First-principles data

[r2SCAN+rVV10] orthorhombic SnBrF (space group Pnma, orthorhombic): highest vibration at Γ, without the longitudinal shift = 339 cm⁻¹
[r2SCAN meta-GGA] LaLu5Pd4 (space group P4/mmm): highest vibration at Γ, without the longitudinal shift = 141 cm⁻¹, lowest optical vibration = 30 cm⁻¹, frequency of La in step with its own copies = 66 cm⁻¹
[r2SCAN+rVV10] SiOSe (space group P21/c): highest vibration at Γ, without the longitudinal shift = 1118 cm⁻¹, strongest Raman line between 120 and 400 cm⁻¹ = 242 cm⁻¹, scattering efficiency of the strongest Raman line between 120 and 400 cm⁻¹ = 351.8 10⁻⁹ per cm and steradian, scattering efficiency of all the Raman lines between 120 and 400 cm⁻¹, longitudinal ones aside = 699.0 10⁻⁹ per cm and steradian, share of the strongest Raman line between 120 and 400 cm⁻¹ in the spectrum's area = 33 %
[r2SCAN meta-GGA] monoclinic bismuth orthotantalate (space group C2/c, monoclinic): highest vibration at Γ, without the longitudinal shift = 764 cm⁻¹, strongest Raman line between 700 and 1400 cm⁻¹ = 748 cm⁻¹, scattering efficiency of the strongest Raman line between 700 and 1400 cm⁻¹ = 266.0 10⁻⁹ per cm and steradian, scattering efficiency of all the Raman lines between 700 and 1400 cm⁻¹, longitudinal ones aside = 266.0 10⁻⁹ per cm and steradian, share of the strongest Raman line between 700 and 1400 cm⁻¹ in the spectrum's area = 13 %
[r2SCAN meta-GGA] tetragonal Al4Sc3La (space group P4/mmm, tetragonal): highest vibration at Γ, without the longitudinal shift = 286 cm⁻¹, lowest optical vibration = 83 cm⁻¹, frequency of La in step with its own copies = 85 cm⁻¹
[r2SCAN meta-GGA] tetragonal ZnCu5BaP2 (space group P4/mmm, tetragonal): highest vibration at Γ, without the longitudinal shift = 325 cm⁻¹, lowest optical vibration = 60 cm⁻¹, frequency of Ba in step with its own copies = 77 cm⁻¹
[r2SCAN meta-GGA] matlockite-type bismuth(III) oxyiodide: highest vibration at Γ, without the longitudinal shift = 450 cm⁻¹, strongest Raman line between 120 and 400 cm⁻¹ = 361 cm⁻¹, scattering efficiency of the strongest Raman line between 120 and 400 cm⁻¹ = 262.7 10⁻⁹ per cm and steradian, scattering efficiency of all the Raman lines between 120 and 400 cm⁻¹, longitudinal ones aside = 380.9 10⁻⁹ per cm and steradian, share of the strongest Raman line between 120 and 400 cm⁻¹ in the spectrum's area = 8 %
[r2SCAN meta-GGA] ZnNbVO6 (space group Cm): highest vibration at Γ, without the longitudinal shift = 939 cm⁻¹
[r2SCAN meta-GGA] FeSi-type rhenium monosilicide: highest vibration at Γ, without the longitudinal shift = 447 cm⁻¹, lowest optical vibration = 134 cm⁻¹, root-mean-square frequency of the vibrations = 269 cm⁻¹
[r2SCAN meta-GGA] tetragonal In4Au4Na (space group I422, tetragonal): highest vibration at Γ, without the longitudinal shift = 187 cm⁻¹, lowest optical vibration = -21 cm⁻¹
[r2SCAN meta-GGA] zinc-blende magnesium monosulfide: highest vibration at Γ, without the longitudinal shift = 336 cm⁻¹, strongest Raman line between 120 and 400 cm⁻¹ = 336 cm⁻¹, scattering efficiency of the strongest Raman line between 120 and 400 cm⁻¹ = 21.0 10⁻⁹ per cm and steradian, scattering efficiency of all the Raman lines between 120 and 400 cm⁻¹, longitudinal ones aside = 21.0 10⁻⁹ per cm and steradian, share of the strongest Raman line between 120 and 400 cm⁻¹ in the spectrum's area = 100 %; vs expt.: MgS (Fm-3m): highest zone-centre phonon 240 cm⁻¹ (infrared spectroscopy)
[r2SCAN meta-GGA] LuRh2Ge2 (space group I4/mmm): highest vibration at Γ, without the longitudinal shift = 294 cm⁻¹, lowest optical vibration = 86 cm⁻¹, frequency of Lu in step with its own copies = 73 cm⁻¹
[r2SCAN meta-GGA] orthorhombic Tl2Li6P (space group Cmmm, orthorhombic): highest vibration at Γ, without the longitudinal shift = 464 cm⁻¹, lowest optical vibration = 45 cm⁻¹, root-mean-square frequency of the vibrations = 264 cm⁻¹
[r2SCAN meta-GGA] PaIO6 (space group R-3): highest vibration at Γ, without the longitudinal shift = 843 cm⁻¹, frequency of the strongest Raman line = 555 cm⁻¹, scattering efficiency of the strongest Raman line above 50 cm⁻¹ = 546.4 10⁻⁹ per cm and steradian, scattering efficiency of all the Raman lines above 50 cm⁻¹, longitudinal ones aside = 1513.8 10⁻⁹ per cm and steradian, share of the strongest Raman line in the area of all above 50 cm⁻¹, longitudinal ones aside = 36 %
[r2SCAN+rVV10] RbNaTeCl6 (space group P312): highest vibration at Γ, without the longitudinal shift = 282 cm⁻¹, strongest Raman line between 120 and 400 cm⁻¹ = 282 cm⁻¹, scattering efficiency of the strongest Raman line between 120 and 400 cm⁻¹ = 284.4 10⁻⁹ per cm and steradian, scattering efficiency of all the Raman lines between 120 and 400 cm⁻¹, longitudinal ones aside = 718.2 10⁻⁹ per cm and steradian, share of the strongest Raman line between 120 and 400 cm⁻¹ in the spectrum's area = 29 %
[r2SCAN meta-GGA] cubic RhLi2Ge (space group F-43m, cubic): highest vibration at Γ, without the longitudinal shift = 442 cm⁻¹, lowest optical vibration = 178 cm⁻¹, root-mean-square frequency of the vibrations = 293 cm⁻¹